Calculated properties

formula	symmetry	system	method	remark	result	experiment
WTiSi4	Cmme	-	DFT-PBE	-	computed electronic band gap 0.0 eV	-
SnSi5C6	P3m1, trigonal	-3% [11-20] uniaxial strain	DFT (LDA)	doubtful: the gap is so narrow that the bands may be inverted	orientationally averaged effective hole mass (harmonic average) 0.610 m_0	-
MoWO4	P-6m2, hexagonal	-3% (0001) biaxial strain	optB88-vdW	-	conduction-band effective mass 0.70 m_0	-
In4P3As	R-3m, rhombohedral	-	DFT-r2SCAN	-	electronic density of states near the Fermi level (within about 0.2 eV) 0.457 states/eV per atom	-
ZrGe2SiO8	Pmmm, orthorhombic	-	DFT-PBEsol	-	ΔH_f -2.3 eV/atom	-
CrKGe3O8	P-1, triclinic	-	DFT-r2SCAN	-	maximum local spin moment 2.870 μ_B	-
AlCr3B4	Pmmm, orthorhombic	+3% [010] uniaxial strain	DFT (LDA)	-	electronic density of states near the Fermi level (within about 0.2 eV) 0.495 states/eV per atom	-
WS2	-	ultrathin sheet, at the lattice parameters of WSe2	DFT-PBE	-	ionisation energy 5.5 eV	-
CoIrRuTa	Pmmm, orthorhombic	-1.6% [100] uniaxial strain	DFT (LDA)	-	cell volume per atom 13 Å^3/atom	-
Pb4NF4Cl	Cm, monoclinic	at the lattice parameters of Sn4NF4Cl	HSE06@PBE	-	computed electronic band gap 2.6 eV	-
CuSr2O2I2	I4/mmm, tetragonal	-1.6% [110] uniaxial strain	DFT (LDA)	-	cell volume per atom 21 Å^3/atom	-
SbBN2	P3m1, trigonal	-	rev-vdW-DF2	-	mass density 5.115 g cm⁻³; ⟨d_NN⟩ 1.818 angstrom; lattice constant a 2.872 angstrom; unit-cell parameter c 21.89 angstrom	-
In6Se5S	-	ultrathin sheet, in-plane ε_xx = ε_yy = +1.2%	HSE06@PBE	doubtful	ionisation energy 6.5 eV	-
InScN2	P4/mmm, tetragonal	-	DFT-r2SCAN	-	Voigt–Reuss–Hill shear modulus 126.5 GPa; Young's modulus E in the Hill approximation 312.9 GPa; C11 395.7 GPa; C12 75.66 GPa; C13 130.9 GPa	-
GaCuCl4	C2/m, monoclinic	-	MACE-MPA-0+D3(BJ) (machine-learned potential)	-	cell volume per atom 22 Å^3/atom	GaCuCl4 (P-42c): volume 24.90 Å³/atom (288 K, diffraction)
PrCo12B6	R-3m	-	DFT-PBE	-	ΔH_f -0.3 eV/atom	-